First-principles data

crystal & space group & system & method & volume [Å3/atom] & lab value \\
\hline
Co2FN & P-4m2 & at 5 GPa & LDA & 9.4 & - \\
LiAg2 & P-3m1 & - & PET-OMat-S (machine-learned potential) & 16.9 & - \\
CuP2 & P21/c & -0.5% biaxial strain in the (010) plane & PBE & 16.2 & unstrained CuP2 (P21/c): volume 16.14 Å³/atom (diffraction) \\
Nb2Ru2TaW & P4mm & -0.75% biaxial strain in the (110) plane & PBEsol & 15.7 & - \\
cubic O3PbTi & Pm-3m & started as Pmmm & MS2 & 12.2 & O3PbTi (P4mm): volume 12.67 Å³/atom (158 K, diffraction) \\
LaLu2O6Y & Pm & +1% uniaxial strain along [100] & r2SCAN & 14.0 & - \\
CoMnNiPd & Pmm2 & +2.25% biaxial strain in the (100) plane & PBEsol & 12.6 & - \\
ReS8W3 & P-6m2 & - & vdW-DF-cx & 17.5 & - \\
AlGaIn2N4 & P3m1 & at 12 GPa & revPBE & 12.9 & - \\
Hf2S8TiZr & C222 & +1% uniaxial strain along [001] & PBE & 23.2 & - \\
AlCHfTa & P-3m1 & -1.2% uniaxial strain along [0001] & PBE & 15.4 & - \\
ordered CdS0.5Se0.5 & Pmc21 & Pmc21 order with 67% unlike pairs & BLYP & 29.6 & - \\
rock-salt NSc & Fm-3m & - & PBEsol & 11.2 & volume 10.94 Å³/atom (diffraction) \\
Al2CaHfO6 & R32 & - & PBEsol & 9.8 & - \\
La2AuAgSb4 & P-4m2 & - & PET-OMat-S (machine-learned potential) & 26.6 & - \\
ordered In0.5Al0.5Sb & P-4m2 & +1% biaxial strain in the (110) plane & PBEsol & 32.1 & - \\
ordered PtSe1.25Te0.75 & P3m1 & +2% uniaxial strain along [1-100] & PBE+D3(BJ) & 21.4 & - \\
Ag2CuSn & P3m1 & at 2.5 GPa & PET-OMAD-S (machine-learned potential) & 17.0 & - \\
BaSrZrTiO6 & Pmm2 & +1.5% biaxial strain in the (001) plane & r2SCAN & 13.9 & - \\
Hf2KO6Sc & Amm2 & - & MACE-MPA-0 (machine-learned potential) & 14.1 & - \\
HfNi4Sn & F-43m & -2% biaxial strain in the (001) plane & r2SCAN & 13.1 & - \\
Fe2IrPt & P4/mmm & - & PBEsol & 13.1 & - \\
tetragonal SeTl & I4/mcm & - & r2SCAN & 29.4 & volume 28.02 Å³/atom (diffraction) \\
CN3Ti4 & Cmmm & -0.8% uniaxial strain along [001] & PBE & 9.7 & - \\